DFT results

Experimentally, ThGeO4 (I41/amd) has a volume of 14.24 Å³/atom (diffraction).
Task: estimate the DFT (LDA) result for scheelite-type ThGeO4.
Answer: volume 12.5 Å³/atom

In experiments on BiNbO4 (P-1), the band gap is 3.36 eV (powder, diffuse reflectance).
Task: estimate the DFT (r2SCAN) result for bismuth niobium oxide (BiNbO4) (Cmmm).
Answer: calculated minimum direct band gap 1.610 eV

Q: What does HSE06@PBE give for Cd4Mg2S3Se3 (P3m1) (at a pressure of 6 GPa)?
A: The calculated minimum direct band gap is 2.066 eV.

Task: estimate the PBE+D3 result for Zn3BiPAs2 (P-6m2).
Answer: average DOS within approximately ±0.2 eV of the Fermi level 0.149 states/eV per atom

Q: What does rev-vdW-DF2 give for tungsten molybdenum telluride (WMo3Te8) (Pmm2)?
A: The volume is 25.6 Å³/atom.

Q: What does DFT (PBE) give for magnesium zinc oxide (Mg3ZnO4) (R-3m) (uniaxial strain ε = -1% along [11-20])?
A: The softest optical mode frequency at q = 0 (negative if unstable) is 110.4 cm-1.

Task: estimate the MACE-MPA-0 (machine-learned potential) result for willemite-II Si3N4 (uniaxial strain ε = -3% along [001]).
Answer: strain-induced change in total energy 6.877 meV/atom and applied uniaxial stress (σ > 0 for tension) -7.430 GPa

Experimentally, AgCrSe2 (layered R3m, ordered Ag) has an ordered moment of 2.58 μB (for Cr, 1.5 K, neutron powder diffraction).
Q: What does DFT (PBEsol) give for silver chromium selenide (AgCrSe2) (R3m) (ferromagnetic configuration)?
A: The maximum local spin moment is 2.925 Bohr magnetons.

In the lab, unstrained WS2 (3R, R3m) shows a = 3.162, c = 18.35 Å and a density of 7.73 g/cm³.
Q: What does PBE+D3(BJ) give for 3R-WS2 (R3m) (-1% (10-10) biaxial strain)?
A: The lattice parameter c is 17.94 Å, the crystallographic density D_x is 8.032 g/cm3, the average nearest-neighbor distance is 2.401 Å, the shortest W–neighbor distance in the first coordination shell is 2.401 Å, the longest center-to-vertex distance in the W coordination polyhedron is 2.410 Å and the (10-10) out-of-plane strain is 0.286 %.

Q: What does LAK give for cesium potassium chromium arsenide (CsKCr4As4) (C2/m) (at a pressure of 4 GPa)?
A: The average DOS within approximately ±0.2 eV of the Fermi level is 0.306 states/eV per atom.

Task: estimate the PET-OMAD-S (machine-learned potential) result for LiNaAs2Se4 (Cm) (uniaxial strain ε = +2% along [010]).
Answer: strain-induced change in total energy 2.177 meV/atom and applied uniaxial stress (σ > 0 for tension) 1.548 GPa

When SrSi2 (P4332) is measured, the band gap is 0.04 eV (polycrystal, electrical transport).
Task: estimate the r2SCAN+D4 result for strontium silicide (SrSi2) (R-3m).
Answer: calculated band-gap energy 0.00 eV

Task: estimate the SevenNet-l3i5 (machine-learned potential) result for L10 MnIr (P4/mmm) (+1.2% (110) biaxial strain).
Answer: strain-induced change in total energy 3.220 meV/atom and average in-plane normal stress (+ tensile, − compressive) 3.151 GPa

As measured, unstrained CdS (hawleyite, F-43m) has a refractive index of 2.5 (at 589 nm). As measured, unstrained CdS (zincblende, F-43m) has an electronic permittivity of 5.27.
Task: estimate the DFT (PBE) result for zinc-blende CdS (+1.5% biaxial strain in (111), no Poisson relaxation) (remark: doubtful).
Answer: average electronic part of the relative permittivity 6.325 and polarization-averaged long-wavelength refractive index 2.515

Task: estimate the hybrid DFT (HSE06) result for lead zirconium titanium oxide (Pb2ZrTiO6) (Fm-3m).
Answer: calculated minimum direct band gap 3.990 eV

Task: estimate the rev-vdW-DF2 result for Pb4SSe2Te (Pm).
Answer: harmonic mean of the directional hole effective masses 0.240 m_e